Nb4AsP3 [C2] was studied in PET-OMat-S (machine-learned potential), where its lowest optical phonon at the zone centre (negative if imaginary) equals 143.4 cm⁻¹.
Within GGA-PBE, rutile tin dioxide (-1.5% uniaxial strain along [001]) is found to have a lowest optical phonon at the zone centre (negative if imaginary) of 107.8 cm⁻¹.
Within rigid-ion Morse (force field), titanium orthosilicate [P-421m] is found to have a lowest optical phonon at the zone centre (negative if imaginary) of 159.1 cm⁻¹.
corundum-type indium oxide [R-3c] (-2.4% biaxial strain in the (0001) plane, other dimensions held) was studied in GGA-PBEsol, where its lowest optical phonon at the zone centre (negative if imaginary) equals 126.4 cm⁻¹, its mean electronic relative permittivity equals 4.772 and its long-wavelength refractive index (mean over directions) equals 2.185. When unstrained In2O3 (Ia-3) is measured, the electronic permittivity is 3.95 and the refractive index is 1.9985 (minimum-deviation prism).
AuZnH2 [P4/mmm] was studied in GGA-PBEsol, where its lowest optical phonon at the zone centre (negative if imaginary) equals -617.9 cm⁻¹.
indium monosulfide [P-6m2] (-1.5% biaxial strain in the (0001) plane) was studied in PET-MAD-S 1.6+D3(BJ) (machine-learned potential), where its lowest optical phonon at the zone centre (negative if imaginary) equals 20.89 cm⁻¹.
In3Li5O4 [Pm] was studied in SevenNet-l3i5 (machine-learned potential) (remark: doubtful: it relaxed to a cell whose proportions differ from the given one's by over 8%), where its lowest optical phonon at the zone centre (negative if imaginary) equals -213.7 cm⁻¹.
CuGa5Se8 [F-43m] (on the lattice of CuAl5Se8) was studied in r²SCAN, where its lowest optical phonon at the zone centre (negative if imaginary) equals 47.75 cm⁻¹.